Calculated properties

crystal	symmetry	system	measured	functional	calculated smallest direct gap [eV]
BrCl2CsPb perovskite	#123	+2.4% (100) biaxial strain	unstrained BrCl2CsPb (alloy, Pnma): band gap = 2.88 eV	PBE0	3.507